Calculated properties

AlGa₂N₃ (Imm2); DFT-PBEsol; calculated band-gap energy 2.42 eV; vs observed: AlGa2N3 (alloy, P63mc): band gap = 4.09 eV (film, photoluminescence peak)
W₂Zn₂Ag₂O₉ (P-3c1); hybrid DFT (HSE06); calculated band-gap energy 3.41 eV
Co2Ni5 (C2/c); DFT (r2SCAN); calculated band-gap energy 0.00 eV
MgAg₂GeS₄ (I-4); hybrid DFT (HSE06); calculated band-gap energy 2.46 eV
Bi₂ErO₄I (P4/mmm); hybrid DFT (HSE06) (remark: 4f levels left out); calculated band-gap energy 2.20 eV
AlGaSrTe₄ (I222); r2SCAN+rVV10; calculated band-gap energy 1.11 eV
V₂GdO₄ (Fddd); r2SCAN+U+rVV10; calculated band-gap energy 0.84 eV
CdTe₂ (Pa-3); r2SCAN+rVV10; calculated band-gap energy 0.72 eV; vs observed: CdTe2 (Pa-3): band gap = 1.08 eV (film, indirect gap)